[LDA] Ge7Se6Te [C2/m]: computed band gap E_g = 0.00 eV
[PBE0@PBE] zinc-blende aluminum phosphide [F-43m, cubic]: computed E_g (direct) = 4.959 eV [expt.: smallest direct gap = 3.62 eV (experimental value from Madelung's handbook)]
[r²SCAN] Co5PdGe2Si [Amm2] (remark: doubtful: it includes the strain energy of another functional's geometry): formation energy per atom = -0.15 eV per atom
[GGA-PBEsol] ordered W0.75Mo0.25S3 [P4/mmm, tetragonal]: cell volume per atom = 24.9 Å3/atom
[optB88-vdW] tungsten ditelluride (WTe2) [R3m, rhombohedral]: computed band gap E_g = 0.83 eV [expt.: WTe2 (6-layer polytype, Pmn21): band gap = 0.03 eV (film, doped, 2 layers, 10 K, ARPES)]
[LDA] CuSbPCl [P3m1]: computed E_g (direct) = 0.774 eV
[AM05] palladium (Pd): density of states within about 0.2 eV of the Fermi energy = 2.286 states/eV per atom, mean carrier speed at the Fermi energy = 2.665 10⁵ m/s, isotropically averaged Drude plasma energy = 6.948 eV, ⟨ρλ⟩ (orientational average) = 4.375 10⁻¹⁶ Ω m² [expt.: plasma energy = 5.46 eV (Drude fit by eye to infrared optical constants)]
[PET-OMat-S (machine-learned potential)] ordered Sn0.5Si0.5S2 [I-4, tetragonal] (remark: without LO-TO splitting): top zone-centre optical mode = 510 cm-1
[GGA-PBEsol] CoNi3Si8 [Cmmm], +0.8% uniaxial strain along [010]: density of states within about 0.4 eV of the Fermi energy = 0.194 states/eV per atom, energy difference ΔE with respect to the unstrained lattice = 0.388 meV atom⁻¹, tension-positive uniaxial stress = 1.090 GPa
[GGA-PBEsol] delta-AuSn [P63/mmc], at 4 GPa: cell volume per atom = 21.7 Å3/atom [expt.: AuSn (P63/mmc) at ambient pressure: volume = 22.35 Å³/atom (diffraction)]
[rev-vdW-DF2] carbon (C) [R-3m, rhombohedral], -0.8% biaxial strain parallel to (0001) (remark: without LO-TO splitting): top zone-centre optical mode = 1609 cm-1 [expt.: unstrained C (diamond, Fd-3m): highest zone-centre phonon = 1332 cm⁻¹ (single crystal, Raman)]
[rev-vdW-DF2] Sn2SiC [R3m, rhombohedral], 2 GPa: density of states within about 0.2 eV of the Fermi energy = 0.386 states/eV per atom, mean carrier speed at the Fermi energy = 7.310 10⁵ m/s
[r²SCAN] titanium nitride (TiN): cell volume per atom = 9.5 Å3/atom [expt.: volume = 9.51 Å³/atom (diffraction)]
[GLLB-SC] Ga4B3P7 [Cm], -1.5% uniaxial strain along [001]: harmonic mean of the directional hole effective masses = 0.282 m_0
[GGA-PBEsol] WSiC2 [P3m1, trigonal], +2.4% biaxial strain parallel to (10-10), zero out-of-plane strain: density of states within about 0.2 eV of the Fermi energy = 0.365 states/eV per atom
[revTPSS] CoFe3B4 [Pm, monoclinic]: density of states within about 0.2 eV of the Fermi energy = 0.645 states/eV per atom, spin polarisation near the Fermi level = -66.73 %, maximum atom-resolved spin moment = 1.371 μB
[PET-OMat-S (machine-learned potential)] Co2RuAl [Fm-3m, cubic]: formation energy per atom = -0.14 eV per atom
[PET-MAD-S 1.6+D3(BJ) (machine-learned potential)] Ru4Ge3C [R3]: elastic stiffness c44 = 59.86 GPa
[GGA-PBE] CoNi4Si10 [Immm, orthorhombic], uniaxial ε_[001] = +3%, ε_⊥ = 0: density of states within about 0.4 eV of the Fermi energy = 0.255 states/eV per atom, energy difference ΔE with respect to the unstrained lattice = 8.479 meV atom⁻¹, tension-positive uniaxial stress = 6.743 GPa
[GGA-PBE] La2O2Se [P-3m1]: cell volume per atom = 20.9 Å3/atom [expt.: volume = 20.44 Å³/atom (diffraction)]
[PET-OMat-S (machine-learned potential)] Heusler Rh2CuSn [Fm-3m, cubic]: bulk modulus K = 173 GPa
[HSE] V2O5 [P-1], +2% biaxial strain in the (100) plane: computed E_g (direct) = 3.088 eV [expt.: unstrained V2O5 (Pmmn): smallest direct gap = 2.3 eV (powder, diffuse reflectance)]
[GGA-PBEsol] RuCo2NiSi8 [Cm, monoclinic], +1% axial strain in the [001] direction: cell volume per atom = 13.3 Å3/atom
[r²SCAN] B2 PtAl, +0.75% biaxial strain parallel to (001): cell volume per atom = 14.4 Å3/atom
[GGA-PBEsol] CsLuC2O6 [C2/c, monoclinic], +1% axial strain in the [100] direction: cell volume per atom = 15.1 Å3/atom
[r2SCAN+rVV10] scandium chloride (ScCl3) [R-3, rhombohedral], +3% biaxial strain parallel to (0001) (remark: doubtful): m_e* = 4.79 m_0
[GGA-PBEsol] L10-ordered MnGa, +0.5% biaxial strain parallel to (001): lattice strain Δd/d_0 of the (001) planes = -0.583 %
[GGA-PBE] ordered Sr0.5Ca0.5CuO2 [P4/mmm, tetragonal], +1% biaxial strain parallel to (001): computed band gap E_g = 0.00 eV
[HSE03] Ti2N2O [Cmc2_1, orthorhombic]: computed band gap E_g = 2.97 eV
[PBE+D3(BJ)] magnesium germanium nitride (MgGeN2) [P3m1, trigonal] (remark: doubtful: it includes the strain energy of another functional's geometry): formation energy per atom = -0.49 eV per atom
[PET-OMat-S (machine-learned potential)] CoFePt3Ni3 [P-4m2, tetragonal]: arithmetic mean of the Voigt and Reuss shear moduli = 85.73 GPa, Young's modulus (Voigt–Reuss–Hill average) = 221.4 GPa, elastic stiffness c11 = 245.8 GPa, elastic stiffness c12 = 145.8 GPa, elastic stiffness c13 = 135.9 GPa, elastic stiffness c33 = 265.3 GPa
[r²SCAN] CsCu2Br3 [Cmcm, orthorhombic], +0.5% axial strain in the [010] direction: cell volume per atom = 29.4 Å3/atom [expt.: unstrained CsCu2Br3 (Cmcm): volume = 29.52 Å³/atom (diffraction)]